[GFN1-xTB (tight binding)] Ga5AlSbAs5 [No. 6]: bulk modulus B = 58 GPa
[PET-MAD-S 1.6 (machine-learned potential)] wurtz-stannite Li2CdSnS4, +3.6% biaxial strain in (001), no Poisson relaxation: strain-induced change in total energy = 16.39 meV per atom, average in-plane normal stress (+ tensile, − compressive) = 2.933 GPa
[PET-MAD-S 1.6 (machine-learned potential)] MgCd5Se5Te [No. 8]: cell volume per atom = 29.4 A^3/atom
[DFT (r2SCAN)] K4SbTaO6 [No. 143], -4.5% axial strain in the [0001] direction: cell volume per atom = 16.5 A^3/atom
[DFT-PBEsol] Hf2Ta3V2C7 [No. 160], (0001) in-plane biaxial strain of +1.2%: cell volume per atom = 10.8 A^3/atom
[DFT (LDA)] Rh2O3(II)-type Al2O3: calculated lowest direct bandgap = 5.558 eV; vs experimental value: Al2O3 (α, R-3c): band gap 8.7 eV (single crystal)
[DFT-PBE] KLi2AuO2 [No. 40]: formation enthalpy = -1.09 eV/atom
[DFT (r2SCAN)] Rb2CsScF6 [I4/m], +2.4% biaxial strain in the (110) plane, other dimensions held: strain-induced change in total energy = 4.906 meV per atom, average in-plane normal stress (+ tensile, − compressive) = 1.884 GPa
[GW (G₀W₀@PBE)] ordered Ga0.5Al1.5O3 [No. 148]: calculated lowest direct bandgap = 7.393 eV; vs experimental value: Ga0.5Al1.5O3 (alloy, R-3c): band gap 7.88 eV (film, XPS energy-loss onset)
[DFT-PBEsol] TaVSe5 [No. 107] (remark: doubtful): formation enthalpy = -0.17 eV/atom
[DFT-PBEsol] WZ InP: cell volume per atom = 25.3 A^3/atom; vs experimental value: InP (F-43m): volume 25.03 Å³/atom (diffraction)
[DFT-PBEsol] Ga3V2As3 [R32]: ρ = 6.936 g/cm³, avg. NN distance r_NN = 2.565 Å, a = 6.511 Å, c = 10.48 Å, average of the 14 shortest interatomic distances from the Ga site = 3.027 Å
[DFT-PBE] TiTaGeSi3 [C2]: cell volume per atom = 15.0 A^3/atom
[DFT-PBE] InS, 2D sheet (remark: without LO-TO splitting): highest phonon wavenumber at q = 0 (without LO–TO splitting) = 284 cm⁻¹
[DFT-PBE] NiAs-type SnCu [P63/mmc]: a = 4.201 Å, c = 5.070 Å, ρ = 7.810 g/cm³, avg. NN distance r_NN = 2.636 Å, shortest bond length from Sn to its first coordination sphere = 2.737 Å, first-shell Sn bond distance (max.) = 2.737 Å; vs experimental value: a = 4.198, c = 5.096 Å (NiAs type, 298 K)
[DFT-PBEsol] LiZn2O3 [No. 15], in the unit cell of LiMn2O3 (remark: doubtful): density of states within about 0.4 eV of the Fermi energy = 0.499 states/eV per atom
[PW91] Zr3Si5Ge8 [No. 25]: cell volume per atom = 24.3 A^3/atom
[MACE-MPA-0+D3(BJ) (machine-learned potential)] Cu2WS2Se2 [No. 42], at 2 gigapascals: cell volume per atom = 20.8 A^3/atom
[DFT-PBEsol] MnI2, 2D sheet, ε = +2% along the shortest lattice translation, zero transverse strain: total magnetic moment per atom = 0.00 μ_B/atom
[DFT-PBEsol] Cu2ZrP2 [No. 164], -1.2% axial strain in the [0001] direction: cell volume per atom = 14.9 A^3/atom
[DFT-PBEsol] zinc blende VN: cell volume per atom = 10.5 A^3/atom; vs experimental value: VN (Fm-3m): volume 8.77 Å³/atom (diffraction)
[DFT-PBEsol] TaW3CN3 [No. 8]: density of states within about 0.2 eV of the Fermi energy = 0.493 states/eV per atom
[DFT (r2SCAN)] B20 MnSi: density of states within about 0.2 eV of the Fermi energy = 0.391 states/eV per atom, spin polarisation in the vicinity of the Fermi level = -5.00 %, maximum site-projected spin moment = 2.156 Bohr magnetons; vs experimental value: ordered moment 0.4 μB (cubic B20, for Mn, helimagnetic ordered state)
[DFT-PBEsol] rock salt LiBr [No. 225]: Poisson's ratio (Voigt–Reuss–Hill average) = 0.229, longitudinal wave velocity of the polycrystalline aggregate = 3.866 km s⁻¹, aggregate shear-wave velocity V_S = 2.291 km s⁻¹, Debye temperature Θ_D from the average sound velocity = 279.3 K; vs experimental value: Poisson's ratio 0.259 (rock salt, 300 K, Hill average of single-crystal elastic constants, ultrasonic pulse), longitudinal speed of sound 3.624 km/s (rock salt, 295 K, Hill average of single-crystal elastic constants, ultrasonic pulse), transverse speed of sound 2.083 km/s (rock salt, 295 K, Hill average of single-crystal elastic constants, ultrasonic pulse), Debye temperature 246.8 K (rock salt, from elastic constants)
[DFT-PBE] Pt3PdGeSi3 [No. 6], (010) in-plane biaxial strain of +1.5%: a = 5.784 Å, b = 3.553 Å, c = 6.176 Å, ρ = 11.10 g/cm³, avg. NN distance r_NN = 2.461 Å, shortest bond length from Ge to its first coordination sphere = 2.534 Å
[HSE06@PBE] 1T-SnSe2 [No. 164], +1.5% axial strain in the [11-20] direction: calculated band-gap energy = 0.78 eV; vs experimental value: SnSe2 (P-3m1): band gap 1.03 eV (n-type)
[hybrid DFT (HSE06)] BAlP2 [No. 115]: calculated band-gap energy = 1.53 eV
[DFT-PBEsol] Ba4ScSbTa2O12 [No. 123], +1% axial strain in the [110] direction: a = 5.860 Å, c = 8.351 Å, ρ = 7.353 g/cm³, avg. NN distance r_NN = 2.180 Å, shortest bond length from Sc to its first coordination sphere = 2.005 Å, first-shell Sc bond distance (max.) = 2.219 Å
[hybrid DFT (HSE06)] Mg3PAs [Cmme]: calculated lowest direct bandgap = 1.323 eV
[DFT-PBE] NaCo5O3F5 [No. 8] (remark: not the ground state): total magnetic moment per atom = 1.07 μ_B/atom
[DFT-PBE] LaYO3 [No. 156], (11-20) in-plane biaxial strain of -1.2%: ε_zz (z normal to the (11-20) plane) = 1.242 %
[DFT-PBEsol] Ta2NbPAs2 [No. 6]: formation enthalpy = -0.29 eV/atom